| crystal | symmetry | case | theory | remark | result | measured |
|---|---|---|---|---|---|---|
| B1 MgSe | - | +1.2% strain applied along the [001] axis | r2SCAN | - | calculated VBM–CBM gap 2.40 eV | unstrained MgSe (zinc blende, F-43m): band gap 4.05 eV (300 K) |
| tetragonal BaO2 | I4/mmm | - | PBEsol+D3(BJ) | - | mean atomic volume 15.9 Å³/atom | volume 16.52 Å³/atom (diffraction) |
| AgGa5Te8 | P-42m | - | r2SCAN | - | lowest optical phonon frequency at Γ (imaginary shown as negative) 34.30 1/cm; mean phonon thermal conductivity κ_ph at a temperature of 300 K 2.836 W/mK; lattice thermal conductivity κ_⊥ (normal to c) at 300 K 3.517 W/mK | AgGa5Te8 (I41/a): thermal conductivity 0.54 W/(m K) (polycrystal, 295 K, laser flash) |
| Hf2WAu | Cmmm | - | PBEsol | - | mean atomic volume 18.4 Å³/atom | - |
| S3Sr | Aea2 | - | vdW-DF3-opt2 | - | formation energy -1.23 eV/atom | - |
| Co2NbTi8V | I4/mmm | - | PBEsol | - | mean atomic volume 14.9 Å³/atom | - |
| B4Ir | R-3m | - | HISS+SOC | - | D(E) averaged from about 0.2 eV below to about 0.2 eV above E_F 0.228 states/eV per atom | - |
| Cl2Te2Zn3 | I213 | - | HSE06 | - | mean atomic volume 26.8 Å³/atom | - |
| Si2SeS3 | C2 | - | r2SCAN | - | density 2.743 g/cm³; average nearest-neighbor distance 2.162 Å; lattice parameter a 10.36 Å; b 5.587 Å; c 5.697 Å; β angle of the conventional unit cell 121.8 deg | - |
| O3SrZr | R-3 | - | r2SCAN+rVV10 | - | mean atomic volume 14.8 Å³/atom | O3SrZr (Pnma): volume 13.79 Å³/atom (diffraction) |
| Al2GaIn5O12 | P1 | +2% isotropic strain within the (100) plane | PBEsol | - | strain energy E_s 6.670 meV atom⁻¹; mean in-plane normal stress in the tension-positive convention 4.513 GPa | - |
| MgMn6Se5Te2 | R3m | - | PBEsol | not the ground state | D(E) averaged from about 0.4 eV below to about 0.4 eV above E_F 0.459 states/eV per atom; spin polarization near the Fermi level -62.42 %; largest local spin magnetic moment μ_spin 4.381 Bohr magnetons | - |
| Bi7SbO12 | P1 | - | HSE06 | doubtful: it includes the strain energy of another functional's geometry | alloy formation enthalpy from the Pccn parent compounds Bi2O3 and Sb2O3 -2.94 meV atom⁻¹ | - |
| Sn3N4 | R-3m | - | PET-OMAD-S (machine-learned potential) | - | mean atomic volume 12.9 Å³/atom | - |
| Ta3VRh4 | I4/mmm | - | HSE06 | - | formation energy -0.57 eV/atom | - |
| BBeGa | F-43m | - | vdW-DF2 | - | lowest optical phonon frequency at Γ (imaginary shown as negative) 304.6 1/cm | - |
| BaCdSe2 | P63/mmc | - | LDA | - | average electron effective mass 0.13 m_e | - |
| CuEuIrZn | R3m | - | PBEsol | - | bulk modulus K 72 GPa | - |
| Ca2HfSe4 | I4/mmm | - | OFR2 | - | mean atomic volume 27.1 Å³/atom | - |
| C4HfSiZr2 | P3m1 | +1.5% biaxial strain in (11-20), no Poisson relaxation | DD-r2SCANH | - | calculated VBM–CBM gap 1.34 eV | - |
| AgCo2Hf | P4/mmm | - | r2SCAN | - | lattice parameter a 4.006 Å; c 3.524 Å; density 11.87 g/cm³; average nearest-neighbor distance 2.668 Å; Ag–neighbour distance averaged over the 12 closest atoms 2.723 Å | - |
| RaSr2Se3 | P-3m1 | +2% biaxial strain in the (11-20) plane | PBEsol | - | static dielectric constant 13.2 | - |
| AuNiSn | I4/mmm | +1.5% strain along the [100] axis, no transverse cell relaxation | HSE06 | - | D(E) averaged from about 0.2 eV below to about 0.2 eV above E_F 0.453 states/eV per atom; strain energy E_s 1.724 meV atom⁻¹; uniaxial stress σ (positive in tension) 2.217 GPa | - |
| AgAlGa2Gd | I-4m2 | - | PBEsol | - | bulk modulus K 90 GPa | - |
| Mo2S5Te3Ti2 | P3m1 | - | r2SCAN+D3(BJ)-ATM | - | mean atomic volume 21.5 Å³/atom | - |
| CaHg2ZnS4 | P3m1 | - | PBEsol | - | calculated smallest direct gap 0.391 eV | - |
| Al6AsP5 | C222 | - | DD-r2SCANH | - | calculated smallest direct gap 2.426 eV | - |
| CuMo | Pmma | constrained to the MoPt lattice | r2SCAN+SOC | - | calculated VBM–CBM gap 0.00 eV | - |
| Mo2Ru3Ag3 | Amm2 | - | PBEsol | - | bulk modulus K 197 GPa | - |
| Cu4MgSc | F-43m | +2% strain applied along the [111] axis | PBEsol | - | lowest optical phonon frequency at Γ (imaginary shown as negative) 114.4 1/cm | - |
| Cl4CsGeRb | I4mm | - | HSE06 | - | lattice parameter a 5.266 Å; c 16.98 Å; density 3.052 g/cm³; average nearest-neighbor distance 2.847 Å; minimum first-shell distance around Ge 2.509 Å; longest center-to-vertex distance in the Ge coordination polyhedron 2.894 Å | - |
| AlBGaInP4 | Pm | -2.4% strain applied along the [001] axis | LDA | - | mean atomic volume 18.5 Å³/atom | - |